First-principles data

Task: estimate the DFT (PBEsol) result for CuInSn (space group #8).
Answer: density of electronic states g(E) within roughly 0.2 eV on either side of the Fermi level 0.341 states/eV per atom and mean carrier speed at the Fermi energy 10.99 10⁵ m/s

In experiments on Co (Im-3m), the ordered moment is 1.7 μB (film, for Co).
Task: estimate the DFT-LDA result for bcc Co.
Answer: density of electronic states g(E) within roughly 0.2 eV on either side of the Fermi level 1.563 states/eV per atom, mean carrier speed at the Fermi energy 2.919 10⁵ m/s, spin polarization near EF -79.23 % and largest atomic spin magnetic moment 1.603 Bohr magnetons

Q: What does DFT-LDA give for Fe3Co4Pt (space group #139)?
A: The density of electronic states g(E) within roughly 0.2 eV on either side of the Fermi level is 0.921 states/eV per atom, the spin polarization near EF is -34.00 % and the largest atomic spin magnetic moment is 2.701 Bohr magnetons.

Q: What does revPBE give for TiTaSiGe (space group Pmmn) (+2.4% biaxial strain in the (100) plane, other dimensions held)?
A: The density of electronic states g(E) within roughly 0.2 eV on either side of the Fermi level is 0.467 states/eV per atom.

Task: estimate the optB88-vdW result for FeSe (space group #129) (remark: not the ground state; doubtful).
Answer: density of electronic states g(E) within roughly 0.2 eV on either side of the Fermi level 0.707 states/eV per atom and mean carrier speed at the Fermi energy 2.501 10⁵ m/s

Q: What does r2SCAN meta-GGA give for ordered W0.5Mo0.5N (space group #194)?
A: The density of electronic states g(E) within roughly 0.2 eV on either side of the Fermi level is 0.334 states/eV per atom.

Q: What does r2SCAN+rVV10 give for β-LiAg (space group #221)?
A: The density of electronic states g(E) within roughly 0.2 eV on either side of the Fermi level is 0.282 states/eV per atom.

Q: What does PW91 give for AgAl (space group #166) (-3% uniaxial strain along [1-100], other dimensions held)?
A: The density of electronic states g(E) within roughly 0.2 eV on either side of the Fermi level is 0.324 states/eV per atom.